Simulation summary

Task: estimate the HSE06 result for MgSi(BO3)F3 (space group R3).
Answer: computed VBM–CBM gap 8.92 eV

Task: estimate the r2SCAN result for Cs6TlMnO6 (space group P21/m) (remark: the magnetic order is undecided).
Answer: net magnetic moment μ 0.00 μB per atom

Q: What does r2SCAN give for Cs4ZnGa2SnTe8 (space group P2)?
A: The lattice thermal conductivity along the a axis at 300 K from the Boltzmann transport equation with r2SCAN is 0.28 W/m-K, the r2SCAN lattice thermal conductivity κL in the b direction at 300 K from the phonon Boltzmann equation is 0.20 W/m-K, the lattice thermal conductivity κL in the c direction at 300 K from the phonon BTE with the r2SCAN functional is 0.64 W/m-K, the Λ50 at 300 K (phonon BTE, r2SCAN) is 3.1 nm, the directionally averaged lattice thermal conductivity κl at 300 K for a monoisotopic composition (Peierls–Boltzmann equation, r2SCAN) is 0.35 W/m-K and the 4ph scattering rate Γ_4ph normalised by the total rate for heat-carrying modes at 300 K (BTE with r2SCAN force constants) is 22.9 %.

Q: What does r2SCAN with the gap of HSE06, with independent particles give for ordered Sc0.5Ga0.5N (space group Pna21)?
A: The maximum principal index of refraction at λ = 532 nm is 2.43.

Q: What does Boltzmann equation in the hybrid HSE06, with Mg's mass set to 58.7 give for MgNiO2 (space group R-3m) (temperature: 300, grain: 20, mass of: Mg, mass: 58.7) (remark: without scattering by spins)?
A: The κL along b at 300 K (BTE, HSE06, one element's mass modified) is 24.22 W/m-K, the lattice thermal conductivity along the c axis at 300 K (BTE, HSE06) with the atomic mass of one element altered is 24.98 W/m-K and the direction-averaged κL (20 nm grains, 300 K, HSE06 phonon BTE, one element's mass modified) is 7.98 W/m-K.

Task: estimate the r2SCAN result for Mg3Hf5N8 (space group R-3m).
Answer: theoretical density 9.96 g/cc, energy relative to competing phases 21 meV per atom and DOS at the Fermi level 0.13 per eV per atom

Q: What does strained cells' levels (r2SCAN, without spin-orbit coupling) give for LuInS2 (space group R-3m) (temperature: 300, bands: hse06, carriers: electrons, doping: 19)?
A: The electron DP constant is 3.4 eV.

Task: estimate the phonons at Γ and the response to a field (r2SCAN+rVV10) result for Ag2AuGe5P6 (space group I-42m) (temperature: 900, bands: hse06, carriers: electrons, doping: 19).
Answer: εs (AMSET input) 19.8 and effective polar phonon frequency in energy units 13 meV

Q: What does PBEsol give for Na2Li2Cu3Ge2C6 (space group P-3m1)?
A: The shear modulus μ is 38 GPa and the elastic modulus (E) is 97 GPa.

Task: estimate the HSE06 result for tricalcium diantimonide (space group P-3m1).
Answer: formation enthalpy -1.12 eV per atom
Experimentally, it has a formation enthalpy of -728 kJ/mol, or -1.51 eV/atom (La2O3 type (D5_2), 298 K).

Q: What does HSE06 give for Li2TiS3 (space group R-3)?
A: The net magnetic moment μ is 0.00 μB per atom.

Q: What does r2SCAN give for LiCo2Si (space group Fm-3m)?
A: The formation enthalpy is -0.29 eV per atom.

Task: estimate the r2SCAN+rVV10 result for Hg2In4P5Se (space group Cm).
Answer: average volume per atom 25.9 Å³/atom

Task: estimate the r2SCAN result for Ba2Zn5O7 (space group Cmc21).
Answer: ε_inf 4.22, lowest optical phonon frequency at Γ 25 cm-1, highest optical phonon frequency for q → 0 including the nonanalytic term 697 cm-1 and mean infrared-active phonon frequency 167 cm-1

Task: estimate the DD-r2SCANH with spin-orbit coupling result for CaBe3TeO7 (space group P63mc).
Answer: difference between the lowest direct and fundamental band gaps (E_dir − Eg) in DD-r2SCANH 0.30 eV

Task: estimate the time-dependent r2SCAN result for MoRe3Si4 (space group R3).
Answer: main EELS peak energy (TDDFT) 23.6 eV

Q: What does r2SCAN give for Cs2(NO3)I (space group Pnma)?
A: The formation enthalpy is -1.26 eV per atom.

Q: What does Boltzmann equation in r2SCAN+rVV10 give for BaMg2Bi2 (space group P-3m1) (temperature: 300)?
A: The average κ_lat (r2SCAN+vdW, 300 K) is 7.18 W/m-K, the minimum over directions of the lattice thermal conductivity κl at 300 K from r2SCAN Boltzmann transport is 6.76 W/m-K, the ratio of maximum to minimum directional lattice thermal conductivity at 300 K from the Boltzmann transport equation with the r2SCAN functional is 1.09, the mean fractional phonon linewidth at T = 300 K from r²SCAN Boltzmann transport calculations is 0.70 % and the ratio of coherence conductivity κc to total lattice thermal conductivity κL at 300 K (BTE with the r2SCAN functional) is 1.00 %.

Q: What does r2SCAN give for wolframite indium orthoniobate (temperature: 300)?
A: The lattice thermal conductivity κL in the c direction at 300 K from the phonon BTE with the r2SCAN functional is 12.22 W/m-K.

Q: What does Boltzmann equation in r2SCAN give for TiO2(B) (space group C2/m) (temperature: 300)?
A: The directionally averaged lattice thermal conductivity κL at 300 K from the r2SCAN phonon BTE is 8.59 W/m-K, the minimum over directions of the r2SCAN lattice thermal conductivity (LTC) at 300 K is 7.25 W/m-K, the r2SCAN anisotropy ratio (max/min) of the lattice thermal conductivity κL at 300 K is 1.5, the mean relative phonon linewidth at 300 K (r2SCAN) is 2.9 % and the ratio of coherence conductivity κc to total lattice thermal conductivity κL at 300 K (BTE with the r2SCAN functional) is 8.32 %.
Measurements on TiO2 (rutile, P42/mnm) find a thermal conductivity of 6.69 W/(m K).

Q: What does r2SCAN give for L12 Ni3Cu?
A: The shear modulus μ is 88 GPa and the elastic modulus (E) is 231 GPa.

Task: estimate the r2SCAN+D4 result for mercury(II) metavanadate (space group C2/m).
Answer: average volume per atom 12.2 Å³/atom
In experiments on HgV2O6 (Pbca), the volume is 11.81 Å³/atom (diffraction).

Task: estimate the r2SCAN result for a (100)-oriented surface of Sr4Re6O19 (space group I23).
Answer: vacuum work function 4.19 eV

Q: What does r2SCAN give for In3Sn3Sb2 (space group P-4m2)?
A: The degree of current spin polarization (negative when minority-spin dominated) is 0.00 %, the lowest Drude plasma frequency in any crystal direction is 1.63 eV, the intraband plasma frequency maximised over crystal directions is 2.89 eV, the product of bulk resistivity and electron mean free path is 55.7 10⁻¹⁶ Ω m², the (ρλ)_min (best transport axis) is 42.3 10⁻¹⁶ Ω m² and the highest ρλ among the transport axes is 152.1 10⁻¹⁶ Ω m².

Task: estimate the PBEsol result for a (0001)-oriented surface of SrPd2Sn (space group R-3m).
Answer: vacuum work function 1.89 eV

Q: What does r2SCAN give for Cs4MgBi2 (space group Pbca)?
A: The theoretical density is 4.30 g/cc, the energy relative to competing phases is 52 meV per atom and the atomisation energy per atom is 1.79 eV per atom.

Q: What does r2SCAN+D4 give for a (0001)-oriented surface of Hg9Sc2Ge4F24 (space group P-3)?
A: The vacuum work function is 3.55 eV.

Q: What does r2SCAN, for the best-conducting or the mean polarisation give for cubic perovskite BaMoO3 (space group Pm-3m)?
A: The lowest plasmon energy (best-conducting or mean polarization) is 2.33 eV.

Q: What does r2SCAN give for MgMnV(BO3)2 (space group Pnn2)?
A: The shear modulus μ is 64.8 GPa and the elastic modulus (E) is 169 GPa.

Task: estimate the r2SCAN result for Be3CoS4 (space group Pmn21).
Answer: net magnetic moment μ 0.00 μB per atom

Task: estimate the r2SCAN, from the Fermi surface result for Sc2PS (space group R-3m).
Answer: ⟨ħω_p⟩ 4.96 eV

Q: What does r2SCAN give for Pr3HfAs2F7 (space group R3m) (remark: without LO-TO splitting)?
A: The top zone-centre optical mode is 475 cm-1.